DFT results

We ran GGA-PBE on V3Al9Ge (P63/mmc) and found that its largest local spin magnetic moment μ_spin is 0.000 μ_B. We ran LAK on Y₂HfGeO₇ (Cm) (remark: doubtful: it includes the strain energy of another functional's geometry) and found that its E_form is -3.40 eV per atom. We ran r²SCAN on hexagonal close-packed iridium (-1% biaxial strain in the (0001) plane) and found that its average volume per atom is 14.2 Å^3/atom. Experiment gives unstrained Ir (Fm-3m) a volume of 14.15 Å³/atom (diffraction). We ran r²SCAN on SnSi₅Ge₅C (Pm) and found that its N(E) within ~0.4 eV of EF is 0.086 states/eV per atom. When cesium bromide (Fm3̄m) (on the lattice of CsCl) is calculated with LDA, the conduction-band effective mass is 0.52 m0. We ran PET-MAD-S 1.6 (machine-learned potential) on ZnSe2 (P63/mmc) (remark: doubtful: it includes the strain energy of another functional's geometry) and found that its energy relative to the pyrite phase is 339.2 meV/atom. We ran PET-OMat-S+D3(BJ) (machine-learned potential) on Ga₄Te₃S (P3m1) (-3% biaxial strain in the (0001) plane) (remark: without LO-TO splitting) and found that its highest Γ-point phonon frequency is 303 cm^-1. We ran GGA-PBE on Pb₃SnTi₂O₉ (P3̄m1) and found that its conduction-band effective mass is 0.89 m0. When TiTa2W2Cr (C2/m) is calculated with GGA-PBE, the N(E) within ~0.2 eV of EF is 0.444 states/eV per atom. When cubic Laves phase HfZn₂ is calculated with GGA-PBEsol, the N(E) within ~0.2 eV of EF is 1.126 states/eV per atom. We ran MACE-MPA-0 (machine-learned potential) on PbCdSe₂ (P3m1) and found that its C11 is 37.91 GPa, its C12 is 23.35 GPa, its C13 is 24.44 GPa, its C33 is 50.53 GPa and its C44 is -6.44 GPa. We ran TPSS on NiZrP₂ (P4/nmm) and found that its N(E) within ~0.2 eV of EF is 0.396 states/eV per atom. We ran r²SCAN on Hf₂CN (Pm) and found that its calculated band-gap energy is 0.00 eV. When aluminum niobate (I4₁/a) is calculated with HSE06@PBE, the calculated minimum direct band gap is 5.108 eV. We ran PET-MAD-S 1.6 (machine-learned potential) on PtNi3GeSi3 (Pm) and found that its average volume per atom is 13.1 Å^3/atom. We ran GGA-PBE on zinc-blende FeN (F-43m) and found that its N(E) within ~0.2 eV of EF is 0.664 states/eV per atom and its mean Fermi velocity ⟨vF⟩ is 3.587 10⁵ m/s. We ran PBE+D3 on S (P3121) (at 1.5 GPa) (remark: without LO-TO splitting) and found that its highest Γ-point phonon frequency is 455 cm^-1. Experiment gives S (Fddd) at ambient pressure a highest zone-centre phonon of 476.8 cm⁻¹ (vibrational spectroscopy below 20 K). We ran GGA-PBE on GaAl4P5 (Imm2) (at 1.5 GPa) and found that its calculated minimum direct band gap is 1.663 eV. We ran GGA-PBE on Cu2AlGaO4 (P-3m1) and found that its conduction-band effective mass is 0.49 m0. We ran GFN1-xTB (tight binding) on W4Se7S (Cm) (+1.5% shear strain between [001] and [010]) (remark: doubtful) and found that its conduction-band effective mass is 0.63 m0. When MoReS₂Se₂ (P6̄m2) (+1% biaxial strain in the (0001) plane, other dimensions held) is calculated with r2SCAN+D3(BJ), the ⟨dNN⟩ is 2.467 Å, the shortest S–X distance (X in the first shell) is 2.417 Å and the longest S bond length in the first coordination shell is 2.417 Å. We ran GGA-PBE on gallium antimonide-I (-2.4% uniaxial strain along [001]) and found that its strain energy is 2.681 meV/atom and its applied uniaxial stress (σ > 0 for tension) is -1.215 GPa. When AlB₃N₂P₂ (P3m1) is calculated with PET-OMat-S (machine-learned potential), the average volume per atom is 10.1 Å^3/atom. We ran GGA-PBEsol on ScPb₂TaO₆ (Amm2) (+2.4% biaxial strain in the (010) plane) and found that its strain energy is 10.47 meV/atom and its average in-plane normal stress (+ tensile, − compressive) is 4.899 GPa.